Computed values

formula	space group	expt.	method	volume [Å³ per atom]
BaCrSe2	Pnma	-	DFT-PBE	28.9
LuN	Fm3̄m, cubic	volume = 13.53 Å³/atom (diffraction)	DFT-PBE	13.5
FeOCl-type ZrNBr	-	volume = 21.37 Å³/atom (diffraction)	optB86b-vdW	21.6
CoF₂	C2/m, monoclinic	CoF2 (P42/mnm): volume = 11.68 Å³/atom (293 K, diffraction)	r2SCAN+U	11.0